Zr5Ge3 [P6_3/mcm], uniaxial strain ε = +1% along [0001] by DFT-PBE → theoretical band gap 0.00 eV [observed: unstrained Zr5Ge3 (P63/mcm): band gap = 0 eV (metallic, no gap)]
Hf3Al3C5 [P63/mmc], -0.5% biaxial strain in the (0001) plane by DFT-PBE → theoretical band gap 0.00 eV
HfWS3Se [P3m1], keeping the ReWS3Se lattice by PBE+D3(BJ) → theoretical band gap 0.00 eV
GeSi3O8 [C2/m] by DFT-PBEsol → theoretical band gap 3.71 eV
Zr2N2O [Pm] by HSE06@PBE (remark: doubtful: the step to a band edge, which was taken from another method's bands, may not hold here) → theoretical band gap 0.00 eV
Al4InN5 [R-3m] by LAK → theoretical band gap 3.99 eV [observed: Al0.8In0.2N (alloy, P63mc): band gap = 4.24 eV (film, along c, 300 K, spectroscopic ellipsometry)]
Rb3Na2Br5 [I4/mmm], under 8 GPa by DFT-PBEsol → theoretical band gap 4.31 eV
ScCdInO4 [R3m], (0001) plane strained biaxially by +0.8% by AM05 → theoretical band gap 1.29 eV
CsRbSn2Br6 [P4/mmm] by DFT-HSE06 → theoretical band gap 1.20 eV
Pd4Al3Si [R3] by SCAN → theoretical band gap 0.00 eV
Ge5Si11 [Pm], -2% biaxial strain in the (010) plane by DFT-PBE → theoretical band gap 0.00 eV
O3-NaCoO2 by DFT (LDA) → theoretical band gap 0.82 eV
Cs2RbI3 [I4/mmm], under uniaxial strain of +3% in the [001] direction, other dimensions fixed by HSE06@PBE → theoretical band gap 4.79 eV
GaAl3N4 [P-43m], -3% (001) biaxial strain, out-of-plane dimension fixed by DFT-PBE → theoretical band gap 3.39 eV [observed: GaAl3N4 (alloy, P63mc): band gap = 5.2 eV (film, doped, 295 K, photoluminescence)]
3C-SiC by B3LYP → theoretical band gap 2.99 eV [observed: band gap = 2.2 eV (3C, 298 K)]
Ru2RhNiAl4 [R-3m] by DFT (LDA) → theoretical band gap 0.00 eV
ZrS2 [P6_3mc], keeping the SnS2 lattice by DFT-PBE → theoretical band gap 0.85 eV [observed: unstrained ZrS2 (phase not stated): band gap = 1.68 eV (single crystal, 298 K, indirect, E perpendicular to c, optical transmission)]
Sc2PCl3 [P4/mmm], uniaxial strain ε = +3% along [110] by DFT-r2SCAN → theoretical band gap 0.00 eV
Ge3HfO8 [P2/m] by AM05 → theoretical band gap 1.60 eV
Mg2CdZnO4 [Pm], +1.6% (001) biaxial strain, out-of-plane dimension fixed by revPBE+D3(BJ) → theoretical band gap 1.26 eV
Al2AsBi [P3m1], keeping the Al2AsSb lattice by DFT-r2SCAN (remark: doubtful: the gap is so narrow that the bands may be crossed or inverted) → theoretical band gap 0.11 eV
RuCoIrPdSi8 [Pmm2] by DFT-PBEsol → theoretical band gap 0.00 eV
TaMoS4 [P-6m2], +3.6% (0001) biaxial strain, out-of-plane dimension fixed by PBE+D3(BJ) → theoretical band gap 0.00 eV
Au5Cu [R32] by DFT-PBE → theoretical band gap 0.00 eV